At the HSE06@PBE level, NbY3O7 in Cmmm shows a calculated energy band gap of 4.66 eV. According to DFT (LDA), Cd3F2Br2Cl2 in Fmmm (+1% uniaxial strain along [001]) has a calculated energy band gap of 2.18 eV. According to HSE06@PBE, wurtzite BP in P63mc has a calculated energy band gap of 1.71 eV. In the lab, BP (F-43m) shows a band gap of 2.0 eV (300 K). At the DFT (LDA) level, molybdenum diphosphide (MoP2) in C2/m (+1% uniaxial strain along [010]) shows a calculated energy band gap of 0.00 eV. Experiment gives unstrained MoP2 (orthorhombic Cmc21) a band gap of 0 eV (metallic, no gap). At the r2SCANh level, α-quartz silica in P3221 shows a calculated energy band gap of 7.39 eV. When it is measured, the band gap is 9.0 eV (quartz, approximate). According to PBE+D3(BJ), MgCu6O4 in P63mc has a calculated energy band gap of 0.00 eV. At the DFT (LDA) level, Pb5Ge11 in P3m1 (+3% biaxial strain in the (0001) plane, other dimensions held) shows a calculated energy band gap of 0.00 eV. At the hybrid DFT (HSE06) level, TiZrBa2O6 in Fm-3m shows a calculated energy band gap of 3.76 eV. Experimentally, TiZrBa2O6 (alloy, Pm-3m) has a band gap of 3.3 eV (diffuse reflectance). At the hybrid DFT (HSE06) level, hafnium oxide (HfO2) in Pca21 shows a calculated energy band gap of 6.00 eV. As measured, HfO2 (phase not stated) has a band gap of 5.68 eV. According to B3LYP, InN in F-43m (at 3 GPa) has a calculated energy band gap of 0.86 eV. When InN (zincblende, F-43m) at ambient pressure is measured, the band gap is 0.61 eV (direct). According to r2SCAN+rVV10, TaGe in F-43m has a calculated energy band gap of 0.00 eV. At the optB88-vdW level, Mo4Se5Te3 in Cm shows a calculated energy band gap of 0.75 eV. According to DFT-PBE, Mg2KRbF6 in P4/mmm (-0.8% biaxial strain in the (001) plane) has a calculated energy band gap of 6.81 eV. At the PBE0@PBE level, HgCd2BeTe4 in Pm (-0.75% biaxial strain in the (010) plane) shows a calculated energy band gap of 2.03 eV. At the DFT (LDA) level, GaTi6As in P-6m2 shows a calculated energy band gap of 0.00 eV. According to SCAN, NbCrC2 in P-6m2 has a calculated energy band gap of 0.00 eV.